Calculated properties

compound & symmetry & case & method & result & measured \\
\hline
orthorhombic La1 O4 Ta1 & Pbca, no. 61 & +2.4% biaxial strain in the (001) plane, other dimensions held & PBEsol & calculated E$_{gap}$ 2.88 eV & - \\
tetragonal Ru3 Zn1 Zr8 & P4/mmm, no. 123 & - & PBEsol & DOS within ~0.4 eV of E$_{F}$ 0.860 states/eV per atom; shear modulus (VRH average) 59.30 GPa; VRH-averaged elastic modulus E 155.4 GPa; stiffness matrix element C11 244.4 GPa; stiffness matrix element C12 91.37 GPa; stiffness matrix element C13 99.35 GPa & - \\
tetragonal Cu1 La1 Ni1 Si2 & P4/nmm, no. 129 & +1% biaxial strain in the (001) plane & PBEsol & volume 16.3 Å³ per atom & - \\
CuBS2 & I-42d & +1.6% biaxial strain in the (100) plane & vdW-DF-cx & calculated E$_{gap}$ 1.83 eV & unstrained CuBS2 (I-42d): band gap 3.61 eV (powder, UV-Vis diffuse reflectance) \\
tetragonal Ni3 Pd1 & I4/mmm, no. 139 & - & HSE06 & volume 12.4 Å³ per atom & - \\
KUCuTe3 & Cmcm & - & PBEsol & DOS within ~0.4 eV of E$_{F}$ 1.047 states/eV per atom; spin polarization around the Fermi energy 99.00 %; maximum atom-resolved spin moment 2.113 μ_B; shear modulus (VRH average) 9.60 GPa; VRH-averaged elastic modulus E 25.33 GPa; ν$_{H}$ 0.319 & - \\
TiNi2Pt & P4/mmm & - & r2SCAN & calculated E$_{gap}$ 0.00 eV & - \\
tetragonal Ag2 As1 In1 Te4 & I$\bar{4}$, no. 82 & - & MS2 & direction-averaged hole mass m$_{h}$ (harmonic mean) 0.688 m₀ & - \\